First-principles data

Q: What does GGA-PBEsol give for a (100) film of LaPtRhGe2 (thickness t ≈ 8 Å (ordered-cell indices), Ir substitution at the outermost Pt sites)?
A: The mean nearest-neighbor separation is 2.574 angstrom, the z_max − z_min of the atomic positions is 6.910 angstrom and the separation between a replacement atom and the closest atom in the rest of the thin film is 2.455 angstrom.

Q: What does HSE give for the (110) facet of Hf2Nb2CN3 (P2/m) (8.0 Å thick)?
A: The WF is 3.70 eV.

Q: What does r²SCAN give for the (11-20) facet of Pt2NiAg (R-3m) (6.8 Å thick)?
A: The computed bandgap energy is 0.00 eV.

Task: estimate the HSE result for a (001) film of Fe2PdNi6 (about 7 Å thick (on the ordered crystal's own axes), with Pt for the outermost Ni).
Answer: computed bandgap energy 0.00 eV

Task: estimate the M06-2X result for CrPS4 (C2/m).
Answer: max. atomic spin moment ms 3.161 μB
As measured, it has an ordered moment of 2.8 μB (for Cr, give or take 0.1, at 3 K, by neutron diffraction, on a powder).

Q: What does HISS give for the (100) facet of TaMo (C2/m) (11.9 Å thick) (remark: doubtful: it includes the strain energy of another functional's geometry)?
A: The surface energy σ is 3.38 J/m2.

Q: What does GGA-PBEsol give for the (100) surface of In5P3As2 (C2) (18.8 Å film)?
A: The EA is 3.73 eV.

Q: What does GGA-PBEsol give for the (100) facet of AgIn (P21/m) (9.7 Å thick)?
A: The mean nearest-neighbor separation is 2.796 angstrom, the slab thickness between the outermost nuclei is 8.148 angstrom and the shortest interatomic distance is 2.786 angstrom.

Task: estimate the AM05 result for Se substituting for Cl in CsMgTlCl6 (P312) (1 in 18) (remark: doubtful: it includes the strain energy of another functional's geometry).
Answer: substitution energy E_sub 2.40 eV

Q: What does r²SCAN give for a Sc_Ta center in ordered Ta0.2Nb0.8 (I4/m) (1 of 5 replaced)?
A: The unit-cell parameter a is 7.408 angstrom, the c-axis lattice parameter is 3.312 angstrom, the average of the 8 shortest interatomic distances from the doping site is 2.939 angstrom and the relative change in volume per atom is 0.842 %.

Task: estimate the HSE result for the (110) facet of TlPS3 (Immm) (15.4 Å thick).
Answer: computed min. direct gap 2.939 eV

Task: estimate the HSE03 result for hcp metallic lithium.
Answer: cell volume per atom 20.7 Å³ per atom
When it is measured, the volume is 21.34 Å³/atom (78 K, diffraction).

Task: estimate the r²SCAN result for Te substituting for S (next to 3 Nb) in a sheet of NiNb2S4Se2 (1 in 12).
Answer: unit-cell parameter a 3.345 angstrom, unit-cell edge length b 18.10 angstrom, z_max − z_min of the atomic positions 3.502 angstrom, average of the 3 shortest interatomic distances from the doping site 2.874 angstrom and areal strain based on area per atom 0.963 %

Q: What does HSE give for a Hg_Zn center (site 1 of 3) in 6H-zinc(II) sulfide (doped with 4.17% mercury)?
A: The unit-cell parameter a is 3.850 angstrom, the c-axis lattice parameter is 18.88 angstrom, the average of the 4 shortest interatomic distances from the doping site is 2.509 angstrom and the relative change in volume per atom is 1.126 %.

Task: estimate the PBEsol+DMFT result for chromium gallium carbide (Cr2GaC) (R-3m).
Answer: largest persistent d-electron local moment in the paramagnet 0.535 μB, largest equal-time local magnetic moment of any d shell 1.988 μB and QP mass enhancement 1.475

Q: What does vdW-DF2 give for an Al_Pt center (next to 6 S) in ordered SnPtS2.5Se1.5 (P3m1) (1 of 6 replaced)?
A: The substitution energy E_sub is -1.55 eV.

Q: What does TM give for a neutral Al_P center in NaAlPO4F (C2/c) (supercell of 48 atoms)?
A: The net spin magnetic moment per cell is 2 μB and the max. atomic spin moment ms is 0.567 μB.

Task: estimate the r²SCAN result for the (110) facet of YNb2Ru3 (P4/mmm) (8.9 Å thick).
Answer: density of electronic states g(E) within roughly 0.2 eV on either side of the Fermi level 0.723 states/eV per atom

Q: What does MACE-MPA-0 (machine-learned potential) give for a neutral Te vacancy (site 5 of 6) in HfZrPtTe6 (P3m1) (36-atom cell, from the pure elements) (remark: doubtful: it includes the strain energy of another functional's geometry)?
A: The formation energy is 1.51 eV.

Q: What does r2SCAN+rVV10 give for the (010) facet of PdNiSn4 (P21/c) (7.0 Å thick) (remark: doubtful: it includes the strain energy of another functional's geometry)?
A: The surface energy σ is 0.81 J/m2.

Q: What does HSE give for a Cl_S center in CuIn3P2S2 (P-4m2) (1 of 8 replaced) (remark: doubtful: it includes the strain energy of another functional's geometry)?
A: The substitution energy E_sub is 0.87 eV.

Q: What does MS-PBEl give for a neutral v_Mg center (site 2 of 2) in MgZn2O3 (Amm2) (supercell of 24 atoms)?
A: The net spin magnetic moment per cell is 1.999 μB and the max. atomic spin moment ms is 0.387 μB.

Q: What does r²SCAN give for a Li_W center in bcc wolfram (1 of 32 replaced)?
A: The substitution energy E_sub is 1.63 eV.

Q: What does revTPSS give for Rb6BiAsS8 (P-43m) (remark: doubtful: the cell and its end members may not have kept one structure)?
A: The ΔE_mix vs. I-43m Rb3BiS4 and I-43m Rb3AsS4 is 2.205 meV/atom.